{"compound": "TlTaS3 (thallium tantalum sulfide)", "space_group": "Pnma", "method": "revPBE", "remark": "it relaxed far from the starting structure", "formation energy [eV/atom]": -0.77}
{"compound": "Ir2S3 (iridium sulfide)", "space_group": "Pbcn", "method": "r²SCAN", "cohesive energy [eV per atom]": 5.13, "expt.": "cohesive energy 5.06 eV per atom"}
{"compound": "rutile SnO2", "method": "GGA-PBE", "formation energy [eV/atom]": -1.61, "expt.": "formation enthalpy -2.007 eV/atom (298 K, Barin thermochemical tables)"}
{"compound": "Cs2AgF4", "space_group": "Cmce", "method": "PBE+D3", "formation energy [eV/atom]": -2.13}
{"compound": "double perovskite Cs2NaFeCl6", "space_group": "Fm-3m", "method": "RPBE", "formation energy [eV/atom]": -1.48}
{"compound": "δ-MoN", "space_group": "P63mc", "method": "optB86b-vdW", "isotropic shear modulus [GPa]": 219, "isotropic Young's modulus [GPa]": 543, "isotropic Poisson's ratio": 0.242, "elastic constant C11 [GPa]": 556, "elastic constant C12 [GPa]": 200, "elastic constant C13 [GPa]": 233, "expt.": "shear modulus 190 GPa (ultrasonic sound velocities)"}
{"compound": "antifluorite Na2O", "method": "optB88-vdW", "computed band gap [eV]": 2.08}
{"compound": "scheelite CaWO4", "method": "vdW-DF3-opt2", "formation energy [eV/atom]": -2.85, "expt.": "formation enthalpy -1645.2 kJ/mol (single crystal, 298 K)"}
{"compound": "orthorhombic GeS", "space_group": "Pnma", "system": "at the r2SCAN+rVV10 geometry", "method": "CAM-B3LYP", "computed least direct gap [eV]": 4.30, "expt.": "smallest direct gap 1.6 eV (single crystal, room-temperature absorption)"}
{"compound": "tetragonal BaMoO4", "method": "HSE", "isotropic shear modulus [GPa]": 25.3, "isotropic Young's modulus [GPa]": 66.4, "isotropic Poisson's ratio": 0.314, "elastic constant C11 [GPa]": 94.0, "elastic constant C12 [GPa]": 49.9, "elastic constant C13 [GPa]": 41.7}
{"compound": "cubic diamond (C)", "method": "HSE", "remark": "of the electrons alone, at long wavelengths", "refractive index": 2.36, "birefringence": 0.000, "expt.": "refractive index 2.41 (diamond, at 600 nm); C (graphite, P63/mmc): size of the birefringence 0.5 (single crystal)"}
{"compound": "BaY2CuO5 (barium yttrium copper oxide)", "space_group": "Pnma", "method": "r2SCAN+U", "volume [Å³/atom]": 13.7, "expt.": "volume 13.66 Å³/atom (diffraction)"}